compound & space group & case & measured & method & result \\
\hline
tetragonal cadmium diarsenide & I4_122, tetragonal & - & a = 7.954, c = 4.678 Å (tetragonal, 300 K), density 5.86 g/cm³ (293 K) & PBEsol & cell parameter a 7.957 Å; unit-cell parameter c 4.674 Å; ρ 5.886 g/cc; average nearest-neighbor distance 2.533 Å; shortest Cd–X distance (X in the first shell) 2.692 Å; distance from cadmium to the furthest atom in its first coordination sphere 2.692 Å \\
cubic InB3N4 & P-43m, cubic & - & - & PBEsol & cell parameter a 4.000 Å; ρ 5.275 g/cc; average nearest-neighbor distance 1.706 Å \\
NaCl-type strontium oxide & - & - & a = 5.16 Å (rocksalt, 298 K), density 5.1 g/cm³ (rock-salt) & PBEsol & cell parameter a 5.123 Å; ρ 5.120 g/cc; average nearest-neighbor distance 2.561 Å; average distance between Sr and its 6 nearest neighbours 2.561 Å \\
palladinite (palladium oxide) & - & 10 GPa & PdO (P42/mmc) at ambient pressure: density 8.31 g/cm³; PdO (tetragonal, cooperite (PdS) type, P42/mmc) at ambient pressure: a = 3.043, c = 5.338 Å (X-ray diffraction) & PBEsol & cell parameter a 2.958 Å; unit-cell parameter c 5.338 Å; ρ 8.705 g/cc; average nearest-neighbor distance 1.992 Å; shortest O–X distance (X in the first shell) 1.992 Å; distance from oxygen to the furthest atom in its first coordination sphere 1.992 Å \\
trigonal Zn2SSe & P3m1, trigonal & (0001)-plane biaxial strain: +1.6% & - & PBEsol & cell parameter a 3.937 Å; unit-cell parameter c 6.308 Å; ρ 4.742 g/cc; average nearest-neighbor distance 2.362 Å; shortest Se–X distance (X in the first shell) 2.427 Å; distance from selenium to the furthest atom in its first coordination sphere 2.449 Å \\
rock-salt lead telluride & - & - & a = 6.462 Å (cubic, 299 K), density 8.2379 g/cm³ (single crystal, 303.2 K) & PBEsol & cell parameter a 6.442 Å; ρ 8.317 g/cc; average nearest-neighbor distance 3.221 Å; shortest Te–X distance (X in the first shell) 3.221 Å; distance from tellurium to the furthest atom in its first coordination sphere 3.221 Å \\
delta-Al3Ni2 & P-3m1, trigonal & 4 GPa & Al3Ni2 (D5_13, P-3m1) at ambient pressure: a = 4.03, c = 4.89 Å; Al3Ni2 (P-3m1) at ambient pressure: density 4.787 g/cm³ (X-ray) & PBEsol & cell parameter a 3.962 Å; unit-cell parameter c 4.832 Å; ρ 5.015 g/cc; average nearest-neighbor distance 2.400 Å; shortest Ni–X distance (X in the first shell) 2.393 Å; distance from nickel to the furthest atom in its first coordination sphere 2.687 Å \\
rhombohedral K4ZnAs2 & R-3m, rhombohedral & (0001)-plane biaxial strain: -1% & unstrained K4ZnAs2 (R-3m): a = 5.753, c = 26.866 Å (293 K, diffraction) & PBEsol & cell parameter a 5.631 Å; unit-cell parameter c 26.81 Å; ρ 2.515 g/cc; average nearest-neighbor distance 2.891 Å; shortest Zn–X distance (X in the first shell) 2.291 Å; distance from zinc to the furthest atom in its first coordination sphere 2.291 Å \\
orthorhombic TaW3 & Cmmm, orthorhombic & - & - & PBEsol & cell parameter a 3.179 Å; cell length b 4.510 Å; unit-cell parameter c 8.992 Å; ρ 18.87 g/cc; average nearest-neighbor distance 2.728 Å \\
delafossite ScCuO2 & R-3m, rhombohedral & 7.5 GPa & ScCuO2 (delafossite, R-3m) at ambient pressure: a = 3.22, c = 17.099 Å & PBEsol & cell parameter a 3.138 Å; unit-cell parameter c 16.90 Å; ρ 4.857 g/cc; average nearest-neighbor distance 1.868 Å; shortest Cu–X distance (X in the first shell) 1.797 Å; distance from copper to the furthest atom in its first coordination sphere 1.797 Å \\
monoclinic magnesium bismuthide & C2/m, monoclinic & - & Mg3Bi2 (P-3m1): density 5.945 g/cm³ (298 K) & PBEsol & cell parameter a 8.043 Å; cell length b 4.667 Å; unit-cell parameter c 7.335 Å; ρ 5.921 g/cc; average nearest-neighbor distance 2.954 Å; average distance between Bi and its 7 nearest neighbours 3.019 Å \\
β-silicon carbide & - & 15 GPa & SiC (3C, F-43m) at ambient pressure: a = 4.36 Å (300 K); SiC (β, F-43m) at ambient pressure: density 3.2 g/cm³ (powder) & PBEsol & cell parameter a 4.270 Å; ρ 3.421 g/cc; average nearest-neighbor distance 1.849 Å; shortest Si–X distance (X in the first shell) 1.849 Å; distance from silicon to the furthest atom in its first coordination sphere 1.849 Å; relative volume variation -5.864 % \\